Simulation summary

Ti6IrCu [I4/mmm] | r2SCAN | largest local moment: 1.11 μ_B | volume magnetization μ_0M: 0.63 T | unsigned degree of spin polarisation at E_F: 10 % | lowest energy among non-FM spin configurations, referenced to FM: 14 meV per magnetic atom
MgCr2Si2 [I4/mmm] | r2SCAN | largest local moment: 2.74 μ_B | volume magnetization μ_0M: 0.00 T | unsigned degree of spin polarisation at E_F: 0.00 % | lowest energy among non-FM spin configurations, referenced to FM: -194 meV per magnetic atom
Na2FeI4 [Amm2] | r2SCAN+U+rVV10 | largest local moment: 3.60 μ_B | volume magnetization μ_0M: 0.00 T | lowest energy among non-FM spin configurations, referenced to FM: -14 meV per magnetic atom
Mn2PtTe [I4/mmm, tetragonal] | r2SCAN+rVV10 | largest local moment: 3.97 μ_B | volume magnetization μ_0M: 0.00 T | unsigned degree of spin polarisation at E_F: 0.00 % | lowest energy among non-FM spin configurations, referenced to FM: -113 meV per magnetic atom
Ca7La2TbYO9 [Cmmm, orthorhombic] | r2SCAN0 (remark: 4f moments left out) | largest local moment: 0.17 μ_B | volume magnetization μ_0M: 0.04 T
FeNi3 [P63/mmc, hexagonal] | r2SCAN | largest local moment: 3.17 μ_B | volume magnetization μ_0M: 1.41 T | unsigned degree of spin polarisation at E_F: 60 % | lowest energy among non-FM spin configurations, referenced to FM: 87 meV per magnetic atom [measured: FeNi3 (phase not stated): saturation magnetisation = 1.22 T; FeNi3 (Pm-3m): ordered moment = 2.97 μB (for Fe, neutron diffraction)]
VAg2As2 [C2/m, monoclinic] | r2SCAN+rVV10 (remark: the magnetic order is undecided) | largest local moment: 0.74 μ_B | volume magnetization μ_0M: 0.00 T | unsigned degree of spin polarisation at E_F: 0.00 % | lowest energy among non-FM spin configurations, referenced to FM: -2 meV per magnetic atom
Ti2AsF [Pc, monoclinic] | r2SCAN+rVV10 (remark: the magnetic order is undecided) | largest local moment: 0.68 μ_B | volume magnetization μ_0M: 0.06 T | unsigned degree of spin polarisation at E_F: 16 % | lowest energy among non-FM spin configurations, referenced to FM: 0.0 meV per magnetic atom
LiMg8Mn2ScV3O15 [Cm, monoclinic] | r2SCAN+U | largest local moment: 4.16 μ_B | lowest energy among non-FM spin configurations, referenced to FM: -129 meV per magnetic atom
CaLaMnNbO6 [P21, monoclinic] | r2SCAN+U | largest local moment: 4.18 μ_B | volume magnetization μ_0M: 0.00 T | lowest energy among non-FM spin configurations, referenced to FM: -6 meV per magnetic atom
Mn3RuSi [P212121, orthorhombic] | r2SCAN | largest local moment: 3.65 μ_B | volume magnetization μ_0M: 0.00 T | unsigned degree of spin polarisation at E_F: 0.00 % | lowest energy among non-FM spin configurations, referenced to FM: -147 meV per magnetic atom
Fe5N [C2/c, monoclinic] | r2SCAN | largest local moment: 2.77 μ_B | volume magnetization μ_0M: 2.45 T | unsigned degree of spin polarisation at E_F: 26 % | lowest energy among non-FM spin configurations, referenced to FM: 198 meV per magnetic atom
Ni3Ga2Ge [C2/m] | r2SCAN (remark: the magnetic order is undecided) | largest local moment: 0.23 μ_B | volume magnetization μ_0M: 0.00 T | unsigned degree of spin polarisation at E_F: 0.00 % | lowest energy among non-FM spin configurations, referenced to FM: -2 meV per magnetic atom
Fe3Co4Rh [P4/mbm, tetragonal] | r2SCAN | largest local moment: 3.14 μ_B | volume magnetization μ_0M: 2.16 T | unsigned degree of spin polarisation at E_F: 58 % | lowest energy among non-FM spin configurations, referenced to FM: 118 meV per magnetic atom
Sc3ZrN [P-3m1, trigonal] | r2SCAN (remark: the magnetic order is undecided) | largest local moment: 0.54 μ_B | volume magnetization μ_0M: 0.16 T | unsigned degree of spin polarisation at E_F: 5 %
AgNbO4 [P-1, triclinic] | r2SCAN | largest local moment: 0.50 μ_B | volume magnetization μ_0M: 0.00 T | lowest energy among non-FM spin configurations, referenced to FM: -8 meV per magnetic atom